## Cu3In2GaTe6 (space group Cm)
PBEsol+D3 results
computed band gap: 0.00 eV

## Pb$_{3}$SiGe$_{8}$ (space group P1, no. 1)
DFT (r2SCAN) results
density of states within about 0.4 eV of the Fermi level: 0.084 states/eV per atom
highest zone-centre vibration of the computed cell: 353.5 cm⁻¹
energy of mixing from PbGe2 and SiGe2 in the Imm2 structure: 21.90 meV/atom

## Ba4Pt (space group P2/m)
DFT (r2SCAN) results
elastic Debye temperature: 89.58 K

## TiAl (space group Pmma, no. 51)
DFT (LDA) results
density of states within about 0.4 eV of the Fermi level: 0.972 states/eV per atom

## BaP$_{2}$O$_{6}$ (space group P$\bar{3}$1m, no. 162)
DFT (r2SCAN) results
formation energy: -2.47 eV per atom

## Sb$_{2}$OSe$_{2}$ (space group C2/m, no. 12)
MACE-MPA-0+D3(BJ) (machine-learned potential) results
formation energy: -0.71 eV per atom

## Ba$_{3}$As$_{2}$P$_{4}$N$_{8}$O$_{6}$ (space group P$\bar{1}$, no. 2)
DFT (PBEsol) results
bulk modulus: 81 GPa

## ordered Sc$_{0.5}$In$_{0.5}$N (space group P$\bar{4}$m2, no. 115), uniaxial strain ∥ [001]: +1.5%
DFT (r2SCAN) results
mean transverse strain: -0.578 %

## VW (space group Amm2, no. 38)
HSEsol results
remark: doubtful
density of states within about 0.2 eV of the Fermi level: 0.875 states/eV per atom

## Y$_{6}$Cu$_{2}$AlIn$_{3}$ (space group I4mm, no. 107)
DFT (r2SCAN) results
formation energy: -0.47 eV per atom

## KNaCdTe$_{2}$ (space group I$\bar{4}$m2, no. 119)
DFT (PBEsol) results
lowest optical phonon at the zone centre (negative if imaginary): 50.56 cm⁻¹

## VPbO$_{2}$ (space group R$\bar{3}$m, no. 166), uniaxial strain ∥ [1$\bar{1}$00]: +2%
CHGNet 0.3.0 (machine-learned potential) results
energy relative to the unstrained cell: -0.212 meV/atom
uniaxial stress, positive in tension: 0.602 GPa

## LaYO$_{3}$ (space group P2/m, no. 10)
DFT (r2SCAN) results
computed band gap: 4.18 eV

## Y2ZrN3 (space group P-3m1)
mBEEF results
density of states within about 0.2 eV of the Fermi level: 0.182 states/eV per atom

## CdAs$_{2}$ (space group I4$_{1}$22, no. 98), (110) in-plane biaxial strain of -4.5%
hybrid DFT (HSE06) results
computed smallest direct gap: 1.593 eV
energy relative to the unstrained cell: 37.60 meV/atom
mean in-plane stress, positive in tension: -5.667 GPa

## TiNbMoAl (space group P4mm, no. 99)
DFT (r2SCAN) results
density of states within about 0.2 eV of the Fermi level: 0.466 states/eV per atom
mean Fermi velocity: 2.898 10⁵ m/s

## MgCuAl (space group I4mm, no. 107)
PET-MAD-S 1.6 (machine-learned potential) results
shear modulus (Hill average): 32.78 GPa
Young's modulus (Hill average): 85.63 GPa
elastic constant C11: 104.5 GPa
elastic constant C12: 52.02 GPa
elastic constant C13: 67.08 GPa
elastic constant C33: 81.81 GPa

## B19 TiAu martensite, +1.5% biaxial strain parallel to (001), zero out-of-plane strain
DFT (PBEsol) results
lowest optical phonon at the zone centre (negative if imaginary): 71.99 cm⁻¹

## CsCaIrH6 (space group F-43m)
AK13 results
computed smallest direct gap: 4.039 eV

## Cd6Te5Se (space group P31m)
hybrid DFT (HSE06) results
computed band gap: 1.46 eV

## CsScSSe (space group R3m, no. 160)
DFT (PBEsol) results
static dielectric constant: 15.6

## GaInAsSb (space group P3m1, no. 156), (11$\bar{2}$0) in-plane biaxial strain of -0.75%
PET-MAD-S 1.6 (machine-learned potential) results
remark: without LO-TO splitting
highest zone-center phonon: 265 cm⁻¹

## CdSe (space group P4$_{2}$/mnm, no. 136)
hybrid DFT (HSE06) results
density: 5.206 g/cm³
mean distance to the nearest neighbour: 2.635 Å
lattice constant a: 7.477 Å
lattice constant c: 4.368 Å
mean distance from the Se site to its 4 nearest neighbours: 2.666 Å
experiment: CdSe (hexagonal, P63mc): density = 5.655 g/cm³ (single crystal, 298 K)

## Sr6Si2N (space group Fm-3m)
r²SCAN-L results
computed band gap: 0.00 eV

## Ir (space group I4/mmm, no. 139)
DFT (PBEsol) results
volume: 14.5 Å³ per atom
experiment: Ir (Fm-3m): volume = 14.15 Å³/atom (diffraction)

## Sc$_{2}$GaP (space group Cmcm, no. 63)
DFT (PBEsol) results
density of states within about 0.2 eV of the Fermi level: 0.461 states/eV per atom
shear modulus (Hill average): 51.18 GPa
Young's modulus (Hill average): 129.1 GPa
Poisson's ratio (Hill average): 0.261
longitudinal speed of sound in a polycrystal: 6.126 km/s
transverse speed of sound in a polycrystal: 3.485 km/s

## Pb$_{3}$ZnSe$_{3}$Te (space group R3m, no. 160)
r²SCAN+rVV10 results
formation energy: -0.54 eV per atom

## wurtzite GaP (space group P63mc)
r²SCAN+D3(BJ)-ATM results
volume: 20.0 Å³ per atom
experiment: GaP (F-43m): volume = 20.24 Å³/atom (diffraction)

## Fr$_{2}$GeCl$_{4}$ (space group I4/mmm, no. 139)
PET-MAD-S 1.6 (machine-learned potential) results
volume: 34.5 Å³ per atom

## RuRh$_{2}$Al$_{3}$ (space group P4/mmm, no. 123)
AM05+SOC results
volume: 13.1 Å³ per atom

## RbClF (space group I4/mmm, no. 139)
DFT (PBEsol) results
lowest optical phonon at the zone centre (negative if imaginary): 45.50 cm⁻¹
mean electronic relative permittivity: 2.678
long-wavelength refractive index (mean over directions): 1.636
birefringence (extraordinary less ordinary index): 0.448

## full-Heusler Co$_{2}$MnGa, uniaxial strain ∥ [110]: +0.8%
DFT (PBEsol) results
density of states within about 0.2 eV of the Fermi level: 0.563 states/eV per atom
mean Fermi velocity: 1.891 10⁵ m/s
spin polarisation near the Fermi level: 74.72 %
largest spin moment on one atom: 2.646 μB
energy relative to the unstrained cell: 0.531 meV/atom
uniaxial stress, positive in tension: 1.956 GPa
experiment: unstrained Co2MnGa (L21, Fm-3m): ordered moment = 3 μB (for Mn)